{"formula": "perovskite barium tin oxide", "xc": "DFT (PBE)", "volume [Å³ per atom]": 15.1, "measured": "volume = 13.87 Å³/atom (diffraction)"}